Formula, Space group, Case, Functional, Result, lab value
(114)-oriented Al6Fe5 surface, No. 71, -, r2SCAN, surface formation energy 1.90 J/m^2, -
Ga4Cu4Sc3, No. 71, -, r2SCAN, formation energy per atom -0.46 eV/atom, -
(111)-oriented Cu2Te3 surface, No. 12, -, optB86b-vdW, workfunction 4.81 eV, -
(001)-oriented Cu2NaO2 surface, No. 62, -, r2SCAN, E_ad of H using r²SCAN 0.42 eV, -
RuNb2Ta2, No. 166, -, r2SCAN, ρ 12.73 g cm⁻³; energy relative to competing phases -5 meV per atom; cohesive energy 7.27 eV/atom; total density of states (TDOS) at E_F 0.52 per eV per atom, -
Ge3Te4, R-3m, -, r2SCAN, formation energy per atom -0.01 eV/atom, -
Ca2CdTe3, Cc, -, G0W0@r²SCAN (with r²SCAN's spin-orbit coupling added), computed minimum direct band gap (G0W0+SOC) 3.40 eV; computed offset of the smallest direct gap above the band gap in G0W0 with SOC 0.00 eV, -
ThCu4Al8, I4/mmm, -, r²SCAN+rVV10, net magnetic moment μ 0.00 μB per atom, -
PuMgO4, No. 65, -, r2SCAN, net magnetic moment μ 0.00 μB per atom, -
Ti3Ge, No. 86, spin-restricted, r2SCAN, formation energy per atom -0.48 eV/atom, -
AlCdSbTe, No. 31, -, r²SCAN+rVV10, modulus of rigidity (G) 21 GPa; elastic modulus 55 GPa, -
Sn2Hg2SbP3, No. 5, -, r²SCAN+rVV10, net magnetic moment μ 0.00 μB per atom, -
NaCs2SbCl6 double perovskite, No. 225, -, "the study of doping limits (r²SCAN+rVV10, against HSE06's band edges)", n-type pinning energy below the CBM 2.09 eV, -
PdCuKSe5, No. 11, "neutral vacant Se site (Va_Se), Se-rich growth conditions", r2SCAN, formation energy 0.34 eV, -
spinel ZnGa2O4, Fd-3m, -, r2SCAN, surface V_O formation energy 3.59 eV, -
ZnRbBr3, No. 4, neutral vacant Zn site (Va_Zn), r2SCAN, change in net spin moment caused by a single vacancy 0.00 μB, -
Ruddlesden-Popper Al2La2SrO7, -, -, r2SCAN, ρ 6.09 g cm⁻³; energy relative to competing phases 8 meV per atom; cohesive energy 6.57 eV/atom, -
BiLaBa2O6, No. 12, start: r²SCAN, G0W0@r²SCAN, minimum direct G0W0 band gap (r2SCAN starting point) 4.10 eV; r2SCAN-based G0W0 direct–fundamental gap difference 0.20 eV, "optical gap = 1.77 eV (monoclinic double perovskite, powder, diffuse reflectance)"
ZnCd2S3, No. 9, -, DD-RSH-CAM with spin-orbit coupling, computed band gap 3.03 eV, -
Ga3Zn2Ni7, No. 69, -, r2SCAN, formation energy per atom -0.31 eV/atom, -
(100)-oriented Ga2Cd2Se5 surface, No. 4, -, r²SCAN+rVV10, surface formation energy 0.38 J/m^2, -
(100)-oriented BaTe3 surface, No. 113, -, "HSE06, as a correction to r²SCAN+rVV10", "HSE06 depth of the valence band maximum below the vacuum level 5.67 eV; EA (HSE06, most stable surface) 4.17 eV", -
Nb16Ba3O23, No. 65, pH: 7, "a Pourbaix diagram (r²SCAN, with tabulated energies of ions and oxides)", "thermodynamic driving force for aqueous decomposition at pH 7 and a potential of 0 V 0.47 eV/atom; dissolved plus gaseous atom fraction on an O- and H-free basis (pH = 7, E = 0 V) 16 %; Pilling–Bedworth ratio for the O-containing solids formed at pH 7 and 0 V 1.2", -
TaTi3HfN4, No. 8, -, r2SCAN, ρ 9.26 g cm⁻³; energy relative to competing phases 73 meV per atom; cohesive energy 6.94 eV/atom; total density of states (TDOS) at E_F 0.38 per eV per atom, -